Computed values

Within evGW0@PBEsol, Pt₂Se₆Zr [No. 12] is found to have a computed smallest direct gap of 1.215 eV.
Ni₃Sn [No. 194] (under uniaxial strain of +1% in the [0001] direction) was studied in DFT (r2SCAN), where its lattice constant a equals 5.236 Å, its lattice constant c equals 4.252 Å, its density equals 9.697 g/cm³, its mean distance to the nearest neighbour equals 2.537 Å, its shortest distance from Ni to its first shell of neighbours equals 2.509 Å and its longest distance from Ni to its first shell of neighbours equals 2.727 Å. As measured, unstrained Ni3Sn (Mg3Cd type (D0_19), low-temperature form, P63/mmc) has a = 5.293, c = 4.243 Å (Ni-rich limit of homogeneity range).
BrLiO₂ [No. 138] (in the LiO₂Cl lattice) was studied in HSE06+D3(BJ), where its computed band gap equals 2.75 eV.
Within hybrid DFT (HSE06), K2NiF4-type Ba₂O₄Sn is found to have a lattice constant a of 4.153 Å, a lattice constant c of 13.26 Å, a density of 6.640 g/cm³, a mean distance to the nearest neighbour of 2.229 Å, a shortest distance from Sn to its first shell of neighbours of 2.061 Å and a longest distance from Sn to its first shell of neighbours of 2.077 Å. When it is measured, a = 4.146, c = 13.29 Å (powder X-ray diffraction). When Ba2O4Sn (I4/mmm) is measured, the density is 6.4 g/cm³ (nanostructure, experimental, nanocrystalline powder, hydrostatic in toluene).
Within DFT (r2SCAN), Al₃N₄Sc [No. 215] is found to have a Poisson's ratio (Hill average) of 0.299, a longitudinal speed of sound in a polycrystal of 9.665 km/s, a transverse speed of sound in a polycrystal of 5.179 km/s and an elastic Debye temperature of 765.3 K.
SeSn₂Te [No. 31] ([100] axis strained by +2.4%, remaining dimensions unchanged) was studied in r2SCANh, where its computed band gap equals 1.24 eV.
Within GFN1-xTB (tight binding), As₂Ga₂InP [No. 44] is found to have a volume of 24.0 Å³/atom.
Within PBEsol+SOC, Fe5Ni3 [I4/mmm] is found to have a net moment of 1.94 μB/atom. As measured, Fe0.625Ni0.375 (alloy) has a saturation moment per atom of 1.914 μB (2 K, mean moment, mainly fcc).
Within r2SCAN+rVV10, Y2Pt4ZnGa3 [P-4m2] (-3.6% uniaxial strain along [110]) is found to have a density of states within about 0.2 eV of the Fermi level of 0.396 states/eV per atom.
Within r2SCAN+rVV10, GeV₅ [No. 189] (in the Ti₅Ge lattice) is found to have a computed band gap of 0.00 eV.
Within DFT-LDA, Ge2Bi2S5 [P-3m1] (P-3m1 order with 14% unlike pairs) (remark: doubtful: it includes the strain energy of another functional's geometry) is found to have an energy relative to the P-3m1 order with 29% unlike pairs of 52.86 meV/atom.
IPSr₂ [No. 166] was studied in DFT (r2SCAN), where its shear modulus (Hill average) equals 19.91 GPa, its Young's modulus (Hill average) equals 49.27 GPa, its elastic constant C11 equals 64.65 GPa, its elastic constant C12 equals 17.52 GPa and its elastic constant C13 equals 17.72 GPa.
Within DFT (r2SCAN), Co₄NbSi₄V₃ [No. 6] is found to have an energy of formation of -0.59 eV/atom.
NbZn4 [R-3m] was studied in hybrid DFT (HSE06), where its density of states within about 0.2 eV of the Fermi level equals 0.438 states/eV per atom.
AsIrLaPRu [No. 21] was studied in DFT (PBEsol), where its density of states within about 0.4 eV of the Fermi level equals 0.522 states/eV per atom, its highest zone-centre vibration of the computed cell equals 369.5 cm⁻¹ and its energy relative to the C2221 order equals 7.826 meV/atom.
Within hybrid DFT (HSE06), F₆InTl [No. 148] (in the InRhF₆ lattice) is found to have a mean electron mass of 0.51 m_e.
RbLi2BrCl2 [Immm] (+0.8% uniaxial strain along [010]) was studied in hybrid DFT (HSE06), where its lattice constant a equals 4.216 Å, its lattice constant b equals 5.453 Å, its lattice constant c equals 13.00 Å, its density equals 2.779 g/cm³, its mean distance to the nearest neighbour equals 2.610 Å and its shortest distance from Rb to its first shell of neighbours equals 3.446 Å.
Within DFT (r2SCAN), Cu₈Pd [No. 139] (under uniaxial strain of +1.2% in the [001] direction) is found to have a volume of 11.9 Å³/atom.
Within rev-vdW-DF2, MnNbS₄ [No. 10] is found to have an energy of formation of -0.91 eV/atom.
CsNa₂P [No. 166] (in the CsNa₂As lattice) was studied in hybrid DFT (HSE06), where its mean electron mass equals 0.15 m_e.
Within BLYP, CaIn₂Ni₄Sn [No. 166] is found to have a density of states within about 0.2 eV of the Fermi level of 0.512 states/eV per atom.
Within DFT (r2SCAN), CdHfSi2O7 [C2] is found to have an onset of strong absorption (10 per μm) of 5.720 eV, a reflectance at 589 nm of 8.354 %, a refractive index at 589 nm of 1.813, an extinction coefficient at 589 nm of 0.000 and an extinction coefficient at 193 nm of 0.406.
Within hybrid DFT (HSE06), Ac₂BiLi₄Rb₂Sb₃ [No. 8] is found to have a computed smallest direct gap of 1.246 eV.
Y2ZnIn [Fm-3m] was studied in BEEF-vdW, where its volume equals 25.2 Å³/atom.